DFT results

When ordered Cs$_{0.5}$Na$_{0.5}$F (space group R$\bar{3}$m, #166) (+1.5% isotropic strain within the (0001) plane) is calculated with GGA-PBEsol, the calculated band gap is 5.24 eV.

We ran GGA-PBEsol on SrZrO$_3$ (strontium zirconate) (space group R3m, #160) and found that its calculated band gap is 3.36 eV.

When SnSi$_2$Ge$_3$ (space group Imm2, #44) (-1.2% isotropic strain within the (001) plane) is calculated with HSE, the calculated band gap is 0.80 eV.

We ran GGA-PBE on the neodymium ruthenium silicide NdRu₃Si₂ (space group P6/mmm) and found that its calculated band gap is 0.00 eV.

When Ge4Si (space group R-3m) is calculated with HSE, the calculated band gap is 1.07 eV. Experimentally, Ge0.8Si0.2 (diamond, random alloy, Fd-3m) has a band gap of 0.85 eV (300 K).

We ran GW (G0W0 from PBE) on LuScO$_3$ (space group P3m1, #156) (remark: doubtful) and found that its calculated band gap is 4.39 eV.

When cubic SrTiO3 (space group Pm-3m) is calculated with WC, the calculated band gap is 1.79 eV. Experimentally, it has a band gap of 3.2 eV (cubic perovskite).

When HfSi3O8 (space group C2/m) (on the lattice of TiSi3O8) is calculated with PBE0, the calculated band gap is 6.24 eV.

We ran HSE on wurtzite aluminum phosphide (space group P6$_3$mc, #186) and found that its calculated band gap is 2.77 eV. When AlP (F-43m) is measured, the band gap is 2.52 eV.

When SbNbO4 (space group Cmmm) (at 12 GPa) is calculated with GGA-PBE, the calculated band gap is 0.00 eV. As measured, SbNbO4 (Pna21) at ambient pressure has a band gap of 3.1 eV (powder).

We ran rSCAN on Cu$_3$S$_2$Se (space group P3m1, #156) (under 3 GPa) and found that its calculated band gap is 0.00 eV.

We ran GGA-PBE on MgHgZn2S4 (space group P3m1) (+1.2% biaxial strain in the (0001) plane) and found that its calculated band gap is 0.94 eV.